DFT results

PBEsol run on CO2 (P6222) finished: formation energy = -0.75 eV per atom
SevenNet-0 (machine-learned potential) run on Zn3SeTe2 (I-4m2) finished: formation energy = -0.55 eV per atom
PBEsol run on HfZrN (Pmn21) finished: formation energy = -1.41 eV per atom
PET-OMat-S (machine-learned potential) run on InSbSeTe2 (R3m) (remark: doubtful: it includes the strain energy of another functional's geometry) finished: formation energy = -0.25 eV per atom
SCAN run on SrFe2OS2 (Pmmn) (remark: doubtful: it includes the strain energy of another functional's geometry) finished: formation energy = -1.49 eV per atom
SevenNet-l3i5 (machine-learned potential) run on CaIrO3-type Ga2O3 (Cmcm) finished: formation energy = -1.57 eV per atom [expt.: Ga2O3 (monoclinic beta, C2/m): formation enthalpy -1090 kJ/mol]
r2SCAN run on GaIn3O6 (Cm) (remark: doubtful: it includes the strain energy of another functional's geometry) finished: formation energy = -1.80 eV per atom
PBEsol run on Pb3C2Ge (Cm) finished: formation energy = 1.17 eV per atom